DFT results

Crystal	Space group	Functional	Remark	Result	experimental value
KF	Fm-3m	BEEF-vdW	without LO-TO splitting	top zone-centre optical mode 160 cm-1	highest zone-centre phonon = 185.8 cm⁻¹
rutile-type MnF2	-	vdW-DF2	-	volume per atom 13.9 A^3/atom	volume = 13.11 Å³/atom (diffraction)
Ti5Ge3	P63/mcm	r2SCAN	-	unit-cell parameter a 7.566 Å; c-axis lattice parameter 5.207 Å	a = 7.563, c = 5.228 Å (D8_8)
MgAl2O4 spinel	No. 227	AM05	-	c33 263 GPa; c44 143 GPa; c66 143 GPa	C44 = 154 GPa (spinel, single crystal, 298 K, adiabatic)
scheelite-type BaWO4	I41/a	HSE06+D3	-	volume per atom 16.4 A^3/atom	-
monticellite (CaMgSiO4)	Pnma	PBE0	-	G_iso 58.9 GPa; aggregate Young's modulus 149 GPa; polycrystalline Poisson's ratio ν 0.270; c11 156 GPa; c12 76.7 GPa; c13 59.3 GPa	shear modulus = 55.2 GPa (monticellite (olivine), single crystal, 298 K, isotropic average)
KPb2Cl5	No. 14	BEEF-vdW	-	compression modulus 13 GPa	-
Zn2MoO4(SeO3)	P21	vdW-DF3-opt2	-	formation enthalpy -1.60 eV/atom	-
rock-salt VN	No. 225	r2SCAN0	-	volume per atom 9.2 A^3/atom	volume = 8.77 Å³/atom (diffraction)
Co3O4	Fd-3m	vdW-DF2	-	compression modulus 180 GPa	bulk modulus = 190 GPa
BaSm2ZnO5	No. 62	PBE0	-	electronic dielectric constant 4.05	-
fcc Rh	-	HSE06	-	compression modulus 295 GPa	bulk modulus = 276 GPa (fcc)
YLF (LiYF4)	-	PBE	-	calculated minimum direct energy gap 7.98 eV	optical gap = 10.5 eV (host band transition energy)
monoclinic WO3	No. 14	r2SCAN+D4	-	unit-cell parameter a 7.306 Å; b-axis length 7.483 Å; c-axis lattice parameter 10.490 Å; crystallographic angle β 133.03 deg	a = 7.297, b = 7.528, c = 7.68 Å (monoclinic, powder, P21/n setting, XRD Rietveld refinement, on the paper's own axes)
NaV2O4	No. 15	HSE06+D3	-	formation enthalpy -2.46 eV/atom	-
Fe2MnGa	Fm-3m	revPBE+D3	-	unit-cell parameter a 5.629 Å	-